Within r2SCAN+rVV10, SnGe3Se3Te (Pm) (+2.4% biaxial strain in the (001) plane, other dimensions held) is found to have a hole effective mass m_h* harmonically averaged over directions of 0.500 m₀, a strain-induced change in total energy of 6.894 meV/atom and an average in-plane stress (σ_xx + σ_yy)/2 (tensile > 0) of 1.780 GPa. Within r2SCAN meta-GGA, FeAlGe (I4mm) is found to have a calculated density of 6.627 g/cc, an average distance from each atom to its closest neighbor of 2.509 Å, an a-axis length of 3.154 Å, a unit-cell edge length c of 7.829 Å and a shortest distance between iron and a neighbouring atom of 2.534 Å. Within HSE06+D3(BJ), YOI (P4/nmm, tetragonal) (in the PuOI lattice) is found to have a calculated smallest direct gap of 4.581 eV. Ag8Ga (I4/mmm, tetragonal) was studied in MACE-MPA-0 (machine-learned potential), where its E_f equals 0.0 eV/atom. Within DFT-LDA, Ni2Pd8Ga (C2/m, monoclinic) (magnetic ordering: ferromagnetic) (remark: doubtful: it includes the strain energy of another functional's geometry) is found to have an E_f of -0.1 eV/atom. In5AlN4Sb2 (P3m1) was studied in r2SCAN+SOC, where its E_f equals -0.2 eV/atom. Within PET-OMat-S (machine-learned potential), M-type LuTaO4 (C2/c) (+1% biaxial strain in the (001) plane, other dimensions held) is found to have a strain-induced change in total energy of 2.494 meV/atom and an average in-plane stress (σ_xx + σ_yy)/2 (tensile > 0) of 3.251 GPa. ZnTiN2 (I41/amd, tetragonal) was studied in TM, where its E_f equals -0.8 eV/atom. Mn4AuC2As (P-6m2, hexagonal) was studied in DFT (PBEsol), where its c33 equals 309.6 GPa, its c44 equals 91.09 GPa, its maximum local spin moment equals 2.150 μ_B, its VRH Poisson's ratio equals 0.310, its speed of sound (longitudinal, polycrystalline) equals 5.800 km/s and its polycrystalline transverse sound velocity equals 3.042 km/s. Within TPSS, Tl3AsSe3 (R3m, rhombohedral) (+0.75% [1-100] uniaxial strain) is found to have an average volume per atom of 30 Å3/atom. When unstrained Tl3AsSe3 (R3m) is measured, the volume is 28.50 Å³/atom (diffraction). In2TiN3 (Cmmm, orthorhombic) was studied in HSE06 hybrid DFT, where its average volume per atom equals 12 Å3/atom. Cd2HgZnTe4 (Cm) was studied in r2SCAN meta-GGA, where its hole effective mass m_h* harmonically averaged over directions equals 0.162 m₀. Within rev-vdW-DF2, VSnSe4 (C2/m) is found to have a D(E) averaged from about 0.2 eV below to about 0.2 eV above E_F of 0.622 states/eV per atom, a spin polarization near E_F of 30.61 % and a maximum local spin moment of 0.752 μ_B. NaNbS2 (P-6m2) (-1% biaxial strain in the (0001) plane) was studied in HSE06 hybrid DFT, where its strain perpendicular to the (0001) plane equals 0.450 %. C26H17F2NO4 (P-1, triclinic) (external pressure of 4 GPa) was studied in r2SCAN+D3(BJ) (remark: without LO-TO splitting), where its top zone-centre optical mode equals 3308 cm^-1. Within TM, Ni2AgSn (Ama2, orthorhombic) (external pressure of 2 GPa) is found to have a D(E) averaged from about 0.2 eV below to about 0.2 eV above E_F of 0.626 states/eV per atom.